{"compound": "GdCuAl4", "space_group": "Cmcm", "method": "r²SCAN", "net magnetic moment [μB per atom]": 0.00}
{"compound": "Mg3NiRh2", "space_group": "Cmmm", "system": "(100) surface", "method": "r²SCAN", "surface energy [J/m²]": 1.63}
{"compound": "Hf3ZrN2", "space_group": "Pm", "method": "r²SCAN", "formation energy [eV per atom]": -1.36}
{"compound": "Gd2Zr2O7", "space_group": "Fd-3m", "system": "(111) surface", "method": "r²SCAN", "remark": "may be polar", "surface energy [J/m²]": 1.50}
{"compound": "YPtAs", "space_group": "P6_3/mmc", "method": "r2SCAN+rVV10", "volume [Å³ per atom]": 19.9}
{"compound": "Nd5Ir3", "space_group": "P4/ncc", "method": "revTPSS", "remark": "4f moments left out", "net magnetic moment [μB per atom]": 0.00}
{"compound": "Zr2In3", "space_group": "P4/m", "system": "(121) surface", "method": "r2SCAN+rVV10", "work function [eV]": 4.25}
{"compound": "Ba3Lu4O9", "space_group": "R3", "method": "r²SCAN", "net magnetic moment [μB per atom]": 0.00}
{"compound": "Li4CoSbO6(10-1) surface", "space_group": "C2", "method": "r²SCAN", "remark": "on (10−1), O next to Sb, H to O", "energy of H2O's fragments side by side in r2SCAN [eV]": -1.23}
{"compound": "Y5Ge2O12", "space_group": "C2/m", "method": "r²SCAN", "net magnetic moment [μB per atom]": 0.05}
{"compound": "SrNi5As3", "space_group": "Cmcm", "system": "(010) surface, no spin", "method": "r²SCAN", "work function [eV]": 3.75}
{"compound": "Pt2ZnAl", "space_group": "Fm-3m", "method": "r²SCAN", "density [g/cm³]": 14.05, "energy above competing phases [meV/atom]": 69, "cohesive energy [eV/atom]": 4.90, "states at Fermi level [per eV per atom]": 0.38}
{"compound": "MoPt2-type WPt2(013) surface", "method": "r²SCAN", "surface energy [J/m²]": 2.53}
{"compound": "GdV2O4", "space_group": "Pnma", "method": "r²SCAN", "formation energy [eV per atom]": -2.93}
{"compound": "TaTe5", "space_group": "Cmcm", "method": "rev-vdW-DF2", "net magnetic moment [μB per atom]": 0.00}
{"compound": "NaTaN2", "space_group": "I-42d", "method": "r²SCAN", "density [g/cm³]": 6.17, "energy above competing phases [meV/atom]": 33, "cohesive energy [eV/atom]": 5.74}
{"compound": "Ir2Ga", "space_group": "Pnma", "method": "r²SCAN", "shear modulus [GPa]": 107, "Young's modulus [GPa]": 285}
{"compound": "orthorhombic BaZn2As2", "method": "QSGW with the vertex", "band gap by QSGW with the vertex [eV]": 1.06, "least direct gap by QSGW with the vertex [eV]": 1.06, "measured": "BaZn2As2 (tetragonal ThCr2Si2-type (beta), I4/mmm): band gap = 0.23 eV (ceramic, four-probe dc conductivity)"}
{"compound": "Rb4SrCl6", "space_group": "R-3c", "method": "HSE06", "calculated least direct gap [eV]": 6.40}
{"compound": "Fe3Pt4Cu", "space_group": "P4/mmm", "method": "r²SCAN", "formation energy [eV per atom]": -0.32}
{"compound": "TiAlGe", "space_group": "Cmcm", "method": "r²SCAN", "formation energy [eV per atom]": -0.45}
{"compound": "La4GeSe3(105) surface", "space_group": "I4/mmm", "method": "PBEsol", "surface energy [J/m²]": 0.86}
{"compound": "PrIrBr", "space_group": "P-3m1", "method": "r2SCAN+rVV10", "formation energy [eV per atom]": -1.38}
{"compound": "TaNi3Ir4", "space_group": "I4/mmm", "method": "r2SCAN, from the Fermi surface", "mean plasma frequency [eV]": 4.36}
{"compound": "sodalite-type tetracalcium trialuminate", "method": "an optimally tuned hybrid (PBE-based)", "calculated excess of the least direct gap over the band gap, by the optimally tuned hybrid [eV]": 0.02, "tuned share of exact exchange at short range [%]": 30.7, "spread of the Wannier function that it's tuned on [Å²]": 1.14}
{"compound": "Hg16Cd15MoO16Se16", "space_group": "P1", "method": "r²SCAN", "largest atomic moment [μB]": 0.84, "magnetisation [T]": 0.00, "size of the spin polarisation at Fermi level [%]": 0.00, "lead of parallel spins over the best other order [meV per magnetic atom]": -4}
{"compound": "magnesium hafnate", "space_group": "R3c", "method": "r2SCAN+rVV10", "formation energy [eV per atom]": -3.49}
{"compound": "CuMg2InS4(110) surface", "space_group": "Pmn2_1", "method": "r²SCAN", "ionization potential [eV]": 5.35}
{"compound": "K2PdAs2(110) surface", "space_group": "Cmcm", "method": "RPBE", "remark": "on (110), C nearest to K, O to As and K", "energy of CO2's fragments side by side in RPBE [eV]": 1.37}
{"compound": "Zr3Pb", "space_group": "I-4", "method": "r²SCAN", "formation energy [eV per atom]": -0.21}
{"compound": "Sc4SbS3", "space_group": "R-3m", "method": "r2SCAN+rVV10", "calculated band gap [eV]": 0.00}
{"compound": "UFe2Al10(100) surface", "space_group": "Cmcm", "method": "r²SCAN", "surface energy [J/m²]": 1.33}